SrP in C2/m, monoclinic | SevenNet-0 (machine-learned potential) | cell volume per atom: 31 Å3/atom; vs measured: SrP (P-62m): volume 28.14 Å³/atom (diffraction)
Si₃C₂Ge in Cm, monoclinic, +0.75% (001) biaxial strain | PBEsol | cell volume per atom: 13 Å3/atom
Sc₄CSeS₂ in P1̄, triclinic | HSE06 | cell volume per atom: 17 Å3/atom
C15 HfNi₂ | r2SCAN | cell volume per atom: 13 Å3/atom; vs measured: volume 13.72 Å³/atom (diffraction)
RbTlAg₂Te₂ in Pmma, orthorhombic, P2/m configuration, 50% heteroatomic pairs | r2SCAN | cell volume per atom: 33 Å3/atom
Heusler MnCo₂Si | LDA | cell volume per atom: 10 Å3/atom; vs measured: volume 11.09 Å³/atom (diffraction)
Ni₄InSn₂Sb in I4/mmm, tetragonal | HISS | cell volume per atom: 17 Å3/atom
Tl2InBi3 in P4/mmm | r2SCAN | cell volume per atom: 32 Å3/atom